HSE06, corrected for spin-orbit coupling gives tetragonal CsPb2Br5 [I4/mcm] a calculated smallest direct band-gap energy E_g,dir of 3.55 eV.

r2SCAN gives LaCoGe3 [I4mm] an atomic volume of 18.6 A^3/atom. Experimentally, it has a volume of 18.67 Å³/atom (diffraction).

revPBE gives zinc telluride (ZnTe) [F-43m] a ΔH_f of -0.50 eV per atom. In the lab, it shows a formation enthalpy of -28.1 kcal/mol (298 K).

r²SCAN+D3 predicts that LaVI5O16 [P21/c] has a spin moment of vanadium of 0.70 μB.

PBE+D3 predicts that NiO [Fm-3m] (remark: D3 may have made this false; of the electrons alone, at long wavelengths) has a refr. index of 4.14 and a birefringence δ of 0.000. In the lab, it shows a refractive index of 2.37 (at 671 nm) and a size of the birefringence of 0.003 (at 590 nm, thin layer, single antiferromagnetic domain below Néel temperature, optic axis [111], approximate).

HISS gives iron trigallide (FeGa3) [P42/mnm] (on the r2SCAN structure) a calculated E_gap of 1.08 eV.

r²SCANh predicts that Ca2MgSi2O7 [P-421m] has a polycrystalline shear modulus G of 41.3 GPa, an effective isotropic Young modulus Y of 109 GPa, a polycrystalline Poisson's ratio ν of 0.316, an elastic constant C11 of 161 GPa, an elastic constant C12 of 90.3 GPa and an elastic constant C13 of 55.2 GPa. As measured, Ca2MgSi2O7 (P-421m) has a C11 of 175 GPa (295 K, piezoelectric resonance) and a C13 of 66 GPa (295 K, piezoelectric resonance).

r²SCAN0 gives A-type praseodymium(III) oxide [P-3m1] (remark: 4f levels left out) a calculated smallest direct band-gap energy E_g,dir of 6.56 eV.

rev-vdW-DF2 gives CdI2-type manganese(II) iodide an a of 4.100 Å and a unit-cell edge length c of 6.762 Å. Measurements on MnI2 (P-3m1) find a = 4.16 Å.

optB86b-vdW predicts that YGa2 [P6/mmm] has a ΔH_f of -0.70 eV per atom. As measured, it has a formation enthalpy of -204 kJ/mol, or -0.706 eV per atom (give or take 0.024, by direct synthesis calorimetry).

HSE06 gives CuAu-type NbIr an elastic constant C33 of 514 GPa, an elastic constant C44 of 136 GPa and an elastic constant C66 of 49.0 GPa.

PBEsol predicts that hexagonal InGaO3 [P63/mmc] has a ΔH_f of -1.79 eV per atom.